Simulation summary

Calculations on YInGaN3 [C2/m] with HSE06@PBE yield a calculated E_g^dir of 1.854 eV.
Calculations on Au3Ag2In2Sn3 [Pm, no. 6] with MS2 (remark: doubtful: it includes the strain energy of another functional's geometry) yield an E_form of -0.06 eV/atom.
With PBE+D3(BJ), we obtain for TaWMo2Se8 [P-6m2, no. 187] an E_form of -0.67 eV/atom.
With PBE, we obtain for AgCuAu2Sn2 [Immm, no. 71] ((010) biaxial strain, ε = -2%) a maximum first-shell Sn–neighbour separation r_max of 3.113 Å and an out-of-plane strain ε_⊥ for the (010) orientation of 2.656 %.
Calculations on Sr4Mn6SO16 [Fmm2] with r2SCAN yield a highest spin moment of any atom of 3.530 Bohr magnetons.
Calculations on VTiNbO6 [Cm, no. 8] ((001) biaxial strain, ε = +1.5%) with PBE yield a calculated E_gap of 0.00 eV.
Calculations on GeSi2N4 [R3m, no. 160] (+3% strain along [0001], no Poisson relaxation) with PBE yield a calculated E_g^dir of 2.292 eV.
With LDA, we obtain for Sc6NiTe2 [P-62m, no. 189] (-2.4% strain along [11-20], no Poisson relaxation) a calculated E_gap of 0.00 eV. Experiment gives unstrained Sc6NiTe2 (P-62m) a band gap of 0 eV (a metal, no gap).